Computed values

formula & symmetry & system & functional & result & experiment \\
\hline
rhodium silicide & - & (010) thin film, ca. 9 Å thick & PBE & electronic density of states near the Fermi level (within about 0.2 eV) 0.312 states/eV per atom & - \\
tantalum molybdenum oxide (TaMoO$_{4}$) & P-6m2, #187 & Ga$_\text{Mo}$ center, site fraction 1/4 & rev-vdW-DF2 & lattice constant a 2.922 Å; c lattice constant 9.704 Å; avg. dopant–NN distance (6 neighbors) 2.084 Å; volumetric strain based on volume per atom 0.155 % & - \\
NbNi3 & Pmmn & - & PBEsol & ΔH$_{f}$ -0.3 eV per atom & formation enthalpy -130 kJ/mol (give or take 0.049, by calorimetry) \\
tungsten vanadium selenide (WVSe$_{4}$) & P-6m2, #187 & Va$_\text{Se}$[0] center (next to 3 W), supercell size: 24 atoms, reference: pure elements & PBE+D3(BJ) & ΔE$_{f}$ 3.2 eV & - \\